CaNbBi<sub>2</sub>O<sub>8</sub> (calcium niobium bismuth oxide) (Cmmm, No. 65); HSE06 (remark: doubtful: it includes the strain energy of another functional's geometry); heat of formation: -1.7 eV per atom
Cs<sub>3</sub>CdBr<sub>5</sub> (cesium cadmium bromide) (I4/mcm, No. 140), V<sub>Cs</sub><sup>0</sup> defect (10-fold site), 36-atom supercell; HSE06; calculated width of the largest electronic gap close to E<sub>F</sub>: 4.595 eV; calculated gap between the highest occupied and lowest unoccupied levels: 0.000 eV; total magnetization of the cell: 1 Bohr magnetons; highest spin magnetic moment among all atomic sites: 0.219 Bohr magnetons
CaCl2-type PtO<sub>2</sub>; HSEsol; calculated width of the largest electronic gap close to E<sub>F</sub>: 1.934 eV; calculated gap between the highest occupied and lowest unoccupied levels: 1.934 eV; vs experimental value: PtO2 (P-3m1): band gap = 1.3 eV (film, optical)
In4GaAs5 (I4/m); PET-MAD-S 1.6 (machine-learned potential); heat of formation: -0.1 eV per atom
Ba<sub>2</sub>Au<sub>3</sub>Ge (barium gold germanide) (Pmm2, No. 25); r2SCAN+D3(BJ); density of electronic states g(E) within roughly 0.4 eV on either side of the Fermi level: 0.491 states/eV per atom
LaCoC2 (Amm2), Ni substituting for Co, 1 in 8; r2SCAN; cell parameter a: 3.925 Å; cell length b: 4.535 Å; c lattice constant: 6.128 Å; ⟨d⟩ from the doped site to its 4 NNs: 2.011 Å; per-atom volume change ΔV/V<sub>0</sub>: 0.185 %
TlCoCl3 (P63/mmc), (10-10) surface, 11.7 Å film; PBEsol; density of electronic states g(E) within roughly 0.2 eV on either side of the Fermi level: 0.790 states/eV per atom; near-E<sub>F</sub> spin polarization: -92.70 %; highest spin magnetic moment among all atomic sites: 2.430 Bohr magnetons
Mg-Mn-Rh compound MgMnRh<sub>2</sub> (P4/mmm, No. 123), Mn<sub>Rh</sub><sup>0</sup> defect, 32-atom supercell; PBEsol; mean outward displacement of first-shell atoms from the defect site: 0.037 Å; maximum host-atom displacement Δr<sub>max</sub>: 0.060 Å
Bi<sub>4</sub>Ir<sub>4</sub>Te<sub>3</sub>S (R3, No. 146); HSE06; mean atomic volume: 22 Å^3/atom
Mn2IrSi (F-43m), Ge substituting for Si, 1 in 8; r2SCAN; density of electronic states g(E) within roughly 0.4 eV on either side of the Fermi level: 0.655 states/eV per atom; near-E<sub>F</sub> spin polarization: -16.94 %; total magnetization of the cell: 56.09 Bohr magnetons; highest spin magnetic moment among all atomic sites: 3.894 Bohr magnetons
NiCoGeSi (Pmm2, No. 25), (110) surface plane, 8.9 Å thick film; PBEsol; surface energy γ: 1.3 J m⁻²
Mg-Sc-Au compound MgSc<sub>2</sub>Au (P4/mmm, No. 123); HSE06; density of electronic states g(E) within roughly 0.4 eV on either side of the Fermi level: 0.343 states/eV per atom
Mg<sub>4</sub>Ra<sub>4</sub>SbP<sub>3</sub>H<sub>4</sub> (P3m1, No. 156); PET-MAD-S 1.6 (machine-learned potential); mean atomic volume: 25 Å^3/atom
Y2RhSi3 (P63/mmc); r2SCAN; cell parameter a: 8.141 Å; c lattice constant: 7.962 Å; vs experimental value: a = 8.086, c = 7.829 Å
Ta-Mo compound Ta<sub>5</sub>Mo (P4/mmm, No. 123), (110) surface plane, 4.6 Å thick film; HISS (remark: doubtful: it includes the strain energy of another functional's geometry); surface energy γ: 2.9 J m⁻²
Sr-Mg-Ni-Ga compound SrMgNiGa (R3m, No. 160); MS0; density of electronic states g(E) within roughly 0.4 eV on either side of the Fermi level: 0.596 states/eV per atom
Al<sub>7</sub>P<sub>6</sub>As (Imm2, No. 44), V<sub>Al</sub><sup>0</sup> defect (site 2 of 4), 28-atom supercell; HSE06 (remark: doubtful: the moment doesn't fit the electron count, so bands are partly filled on this k-mesh); calculated width of the largest electronic gap close to E<sub>F</sub>: 1.002 eV; calculated gap between the highest occupied and lowest unoccupied levels: 0.000 eV; total magnetization of the cell: 1.499 Bohr magnetons; highest spin magnetic moment among all atomic sites: 0.228 Bohr magnetons
ZrSnSe<sub>4</sub> (zirconium tin selenide) (Pmn2<sub>1</sub>, No. 31), two-dimensional (2D) nanosheet, 1L; PET-OMat-S (machine-learned potential) (remark: doubtful: it includes the strain energy of another functional's geometry); heat of formation: -0.8 eV per atom
Ag-Zn-In compound Ag<sub>3</sub>ZnIn<sub>3</sub> (P6<sub>3</sub>/mmc, No. 194), (0001) surface plane, 11.1 Å thick film; HSE06; work function φ: 4.1 eV
LaBiAl<sub>2</sub>O<sub>6</sub> (lanthanum bismuth aluminum oxide) (R3, No. 146), Ti<sub>Bi</sub> defect, 1 of 4 replaced; SevenNet-l3i5 (machine-learned potential); substitutional energy: -3.0 eV
stannite ZnCu<sub>2</sub>SiTe<sub>4</sub> (I-42m, No. 121), Ti<sub>Zn</sub> defect, 1 of 5 replaced; PBEsol (remark: doubtful: the moment doesn't fit the electron count, so bands are partly filled on this k-mesh); total magnetization of the cell: 1.249 Bohr magnetons; highest spin magnetic moment among all atomic sites: 1.057 Bohr magnetons
Ta-Ti-Nb-Mo compound TaTiNbMo<sub>5</sub> (Fmm2, No. 42); r2SCAN+SOC; calculated band gap: 0.0 eV
rutile TiO<sub>2</sub>, Ge<sub>O</sub> defect, 1 of 32 replaced; r2SCAN+D3(BJ)-ATM; total magnetization of the cell: 4 Bohr magnetons; highest spin magnetic moment among all atomic sites: 0.378 Bohr magnetons
V-Cu-Ni compound VCu<sub>2</sub>Ni (I-4m2, No. 119); TM (remark: doubtful: it includes the strain energy of another functional's geometry); energy relative to the composition-weighted average of VNi<sub>3</sub> and VCu<sub>3</sub> in their I4/mmm forms: 23.59 meV/atom
VNi2Al (P4/mmm), neutral Al-on-Ni antisite, 32-atom cell, from the pure elements; HSE06 (remark: doubtful: it includes the strain energy of another functional's geometry); formation energy: 0.6 eV
CaPb<sub>2</sub>Te<sub>3</sub> (calcium lead telluride) (P-3m1, No. 164), (10-10) surface plane, 11.8 Å thick film; r2SCAN+SOC; VBM depth below vacuum: 5.0 eV
rocksalt RaO, (110) surface plane, 10.0 Å thick film; HSE06; ⟨d<sub>NN</sub>⟩: 2.685 Å; distance between the top and bottom atomic planes of the slab: 7.929 Å; shortest interatomic distance: 2.616 Å
ZnCd<sub>5</sub>S<sub>3</sub>Te<sub>3</sub> (Cm, No. 8), S<sub>Te</sub><sup>0</sup> defect (site 3 of 3), 36 atoms per supercell, pure elements as reference; PBEsol; formation energy: -0.4 eV
Ta<sub>2</sub>Zr<sub>2</sub>Se<sub>7</sub>S (P3m1, No. 156), long dopant–dopant distance; LDA (remark: doubtful: it includes the strain energy of another functional's geometry); defect–defect interaction energy (negative if attractive): -0.031 eV
ZrTa<sub>3</sub>C<sub>4</sub> (zirconium tantalum carbide) (I4/mmm, No. 139), V<sub>Ta</sub><sup>0</sup> defect (site 2 of 2), 32 atoms per supercell, pure elements as reference; WC (remark: doubtful: it includes the strain energy of another functional's geometry); formation energy: 5.4 eV
Sr5O4 (I4/m), Ca substituting for Sr (5-fold site), 1 in 20; HSE06 (remark: doubtful: it includes the strain energy of another functional's geometry); substitutional energy: -0.2 eV
V-Ni-Al compound VNi<sub>4</sub>Al (C2/m, No. 12); PET-OMat-S (machine-learned potential); bulk modulus K: 185 GPa